First-principles data

* Hf6AlGaN2 (Amm2), +1.6% uniaxial strain along [001]: BEEF-vdW density of states N(E) averaged over approximately E_F ± 0.2 eV 0.495 states/eV per atom, strain energy 2.160 meV/atom, uniaxial stress (+ tensile, − compressive) 2.576 GPa
* CoNiCu (I4mm): rMGGAC (remark: doubtful: the run may have ended in a false, metastable or unconverged electronic or spin state) density of states N(E) averaged over approximately E_F ± 0.2 eV 0.759 states/eV per atom, average electron speed at the Fermi level 3.562 10⁵ m/s, spin polarisation in the vicinity of the Fermi level -58.90 %, largest on-site spin moment 2.005 Bohr magnetons
* intermetallic MgZrZn (P4/nmm): PBEsol density of states N(E) averaged over approximately E_F ± 0.2 eV 0.559 states/eV per atom
* strontium tungsten oxide SrW2O6 (P-31m), lattice fixed to that of CaW2O6: r2SCAN density of states N(E) averaged over approximately E_F ± 0.2 eV 0.884 states/eV per atom
* eta-Cu2In: LDA (VWN) density of states N(E) averaged over approximately E_F ± 0.2 eV 0.177 states/eV per atom
* intermetallic Sc4PdPt2Ga (R-3m), uniaxial strain ε = +0.75% along [0001]: r2SCAN density of states N(E) averaged over approximately E_F ± 0.2 eV 0.517 states/eV per atom, strain energy 0.435 meV/atom, uniaxial stress (+ tensile, − compressive) 1.087 GPa
* intermetallic NiPd3 (P4/nmm): MS2 density of states N(E) averaged over approximately E_F ± 0.2 eV 1.021 states/eV per atom, spin polarisation in the vicinity of the Fermi level -43.45 %, largest on-site spin moment 0.866 Bohr magnetons
* InB4P5 (R3m): PBEsol density of states N(E) averaged over approximately E_F ± 0.2 eV 0.164 states/eV per atom
* iron vanadium oxide FeVO4 (Cmmm): rSCAN (remark: doubtful: the run may have ended in a false, metastable or unconverged electronic or spin state) density of states N(E) averaged over approximately E_F ± 0.2 eV 0.422 states/eV per atom, spin polarisation in the vicinity of the Fermi level -19.98 %, largest on-site spin moment 1.653 Bohr magnetons; vs experiment: FeVO4 (P-1): ordered moment = 4.51 μB (for Fe, the largest of three sites, along the ellipse's major axis, at 2 K, by neutron diffraction)
* cerium silver gold silicide Ce2AgAuSi2 (P3m1): PBEsol density of states N(E) averaged over approximately E_F ± 0.2 eV 3.041 states/eV per atom, spin polarisation in the vicinity of the Fermi level 74.75 %, largest on-site spin moment 0.723 Bohr magnetons
* Fe4PdAl5 (P4/mmm): rMS-RPBEl density of states N(E) averaged over approximately E_F ± 0.2 eV 0.799 states/eV per atom, spin polarisation in the vicinity of the Fermi level -59.53 %, largest on-site spin moment 0.749 Bohr magnetons
* intermetallic Ru2CoNi2Al3 (R3m): LDA density of states N(E) averaged over approximately E_F ± 0.2 eV 0.796 states/eV per atom, spin polarisation in the vicinity of the Fermi level -39.70 %, largest on-site spin moment 1.488 Bohr magnetons
* intermetallic V2Rh3Pt (Cmmm), [010], [001] shear strain component = +3%: PBEsol density of states N(E) averaged over approximately E_F ± 0.2 eV 0.973 states/eV per atom, strain energy 5.577 meV/atom, τ 4.451 GPa
* intermetallic MoRhCu4 (F-43m): WC density of states N(E) averaged over approximately E_F ± 0.2 eV 0.829 states/eV per atom
* intermetallic Ru2CoPt4Cu (P4/mmm), -1% isotropic strain within the (001) plane: r2SCAN density of states N(E) averaged over approximately E_F ± 0.2 eV 0.897 states/eV per atom, spin polarisation in the vicinity of the Fermi level -19.81 %, largest on-site spin moment 2.267 Bohr magnetons
* barium manganese molybdenum oxide Ba2MnMoO6 (Fm-3m), 10 GPa: r2SCAN density of states N(E) averaged over approximately E_F ± 0.2 eV 0.238 states/eV per atom, spin polarisation in the vicinity of the Fermi level 14.89 %, largest on-site spin moment 4.277 Bohr magnetons; vs experiment: Ba2MnMoO6 (Fm-3m) at ambient pressure: ordered moment = 3.87 μB (for Mn, 1.5 K, neutron powder diffraction)
* MgHf2N (C2/m): MS0 density of states N(E) averaged over approximately E_F ± 0.2 eV 0.548 states/eV per atom, average electron speed at the Fermi level 3.915 10⁵ m/s
* intermetallic Pt2Ni2CuRu3 (I4mm): AM05 density of states N(E) averaged over approximately E_F ± 0.2 eV 1.504 states/eV per atom
* intermetallic MnPt4Pd3 (I4/mmm): r2SCAN-L density of states N(E) averaged over approximately E_F ± 0.2 eV 1.196 states/eV per atom, spin polarisation in the vicinity of the Fermi level 6.51 %, largest on-site spin moment 3.967 Bohr magnetons
* Ag6CdIn (P4/mmm): WC density of states N(E) averaged over approximately E_F ± 0.2 eV 0.288 states/eV per atom
* intermetallic Pd7Sn (Fm-3m): SCAN density of states N(E) averaged over approximately E_F ± 0.2 eV 1.137 states/eV per atom
* Sc2TaFe2 (Cmmm): BEEF-vdW density of states N(E) averaged over approximately E_F ± 0.2 eV 0.649 states/eV per atom
* Ir3Co (I4/mmm), -1% uniaxial strain along [001]: PBEsol density of states N(E) averaged over approximately E_F ± 0.2 eV 1.214 states/eV per atom, average electron speed at the Fermi level 4.220 10⁵ m/s, spin polarisation in the vicinity of the Fermi level 3.23 %, largest on-site spin moment 1.009 Bohr magnetons, atomic orbital magnetic moment (most magnetic element) 0.006 Bohr magnetons, strain energy 1.787 meV/atom
* VCu3 (Fm-3m): LDA density of states N(E) averaged over approximately E_F ± 0.2 eV 0.525 states/eV per atom, average electron speed at the Fermi level 2.823 10⁵ m/s